DFT results

When ZrO2 (monoclinic, P21/c) is measured, the smallest direct gap is 5.3 eV (electron energy loss spectroscopy). Calculations on ferroelectric orthorhombic zirconium dioxide with PBE0@PBE yield a calculated smallest valence-to-conduction band gap at the same k-point of 6.792 eV.
With HSE03, we obtain for rhombohedral PTO (PbTiO3) in R3m a calculated smallest valence-to-conduction band gap at the same k-point of 3.216 eV.
Measurements on AlN (F-43m) find a smallest direct gap of 5.93 eV (film, spectroscopic ellipsometry). Calculations on layered hexagonal aluminum nitride with rev-vdW-DF2 yield a calculated smallest valence-to-conduction band gap at the same k-point of 3.617 eV.
In experiments on Si3N4 (Fd-3m) at ambient pressure, the band gap is 4.85 eV (powder, soft X-ray emission and absorption). Calculations on beta-silicon nitride (at 20 GPa) with PBEsol yield a calculated smallest valence-to-conduction band gap at the same k-point of 4.613 eV.
In experiments on unstrained BaTiO3 (P4mm), the smallest direct gap is 3.05 eV (298 K, optical absorption). With GW (G0W0 from PBE), we obtain for tetragonal BTO (BaTiO3) in P4mm (on the lattice of PbTiO3) a calculated smallest valence-to-conduction band gap at the same k-point of 4.460 eV.
When GaAlO3 (alloy, R-3c) is measured, the band gap is 6.45 eV (film, XPS energy-loss onset). Calculations on monoclinic gallium aluminum oxide (GaAlO3) in Cm with BLYP+D3(BJ) yield a calculated smallest valence-to-conduction band gap at the same k-point of 3.371 eV.
Calculations on trigonal indium scandium nitride (InScN2) in P3m1 (on the lattice of InGaN2) with GW (G0W0 from PBE) yield a calculated smallest valence-to-conduction band gap at the same k-point of 2.517 eV.
With vdW-DF-C09, we obtain for trigonal Al2PSb in P3m1 a calculated smallest valence-to-conduction band gap at the same k-point of 0.316 eV.
With GW (G0W0 from PBE), we obtain for cubic rubidium magnesium fluoride (RbMgF3) in Pm-3m (on the lattice of CsMgF3) a calculated smallest valence-to-conduction band gap at the same k-point of 10.73 eV.
With PBEsol, we obtain for tetragonal Cd2SeTe in P-4m2 (+3% biaxial strain in the (001) plane) a calculated smallest valence-to-conduction band gap at the same k-point of 0.304 eV.
Calculations on trigonal Sc2Ge2Te5 in P-3m1 with GW (G0W0 from PBE) yield a calculated smallest valence-to-conduction band gap at the same k-point of 1.002 eV.
With SCAN, we obtain for tetragonal lead titanium tin oxide (Pb2TiSnO6) in P4/mmm a calculated smallest valence-to-conduction band gap at the same k-point of 2.728 eV.
Calculations on BaPbHfZrO6 in Pmmm (+2% uniaxial strain along [010], other dimensions held) with HSE06@PBE yield a calculated smallest valence-to-conduction band gap at the same k-point of 4.815 eV.
Calculations on orthorhombic GeSiO4 in Cmmm (at 3 GPa) with PBE0@PBE yield a calculated smallest valence-to-conduction band gap at the same k-point of 5.968 eV.
With GW (G0W0 from PBE), we obtain for Cs2SnBr4Cl2 in I4/mmm a calculated smallest valence-to-conduction band gap at the same k-point of 3.600 eV.
With PBE0@PBE, we obtain for orthorhombic Ge2N2O in Cmc21 (-0.5% biaxial strain in the (001) plane) a calculated smallest valence-to-conduction band gap at the same k-point of 5.220 eV.
Calculations on GeSi2O6 in C2 (+0.5% biaxial strain in the (100) plane) with PBE yield a calculated smallest valence-to-conduction band gap at the same k-point of 4.584 eV.
With PBE, we obtain for orthorhombic MgCd2S2Se in Imm2 a calculated smallest valence-to-conduction band gap at the same k-point of 1.356 eV.
Measurements on NaBr (Fm-3m) at ambient pressure find a band gap of 7.1 eV. Calculations on B1 sodium bromide (at 1.5 GPa) with HSE06@PBE yield a calculated smallest valence-to-conduction band gap at the same k-point of 5.514 eV.
Calculations on tetragonal sodium lanthanum lead oxide (NaLaPb2O6) in I-42m with r2SCAN yield a calculated smallest valence-to-conduction band gap at the same k-point of 0.367 eV.
Calculations on In2AsPO8 in C2 with LDA yield a calculated smallest valence-to-conduction band gap at the same k-point of 2.334 eV.
Calculations on tetragonal WTeMo2O12 in P4 (-2.25% biaxial strain in the (100) plane, other dimensions held) with B3LYP yield a calculated smallest valence-to-conduction band gap at the same k-point of 2.357 eV.
Calculations on Ge5SiN8 in R-3m with PBEsol yield a calculated smallest valence-to-conduction band gap at the same k-point of 2.120 eV.
When In5P2As3 (alloy, F-43m) is measured, the band gap is 0.79 eV (film, 77 K, photoluminescence). With TPSS, we obtain for rhombohedral In5P2As3 in R3m (remark: doubtful: the gap is so narrow that the bands may be crossed or inverted) a calculated smallest valence-to-conduction band gap at the same k-point of 0.105 eV.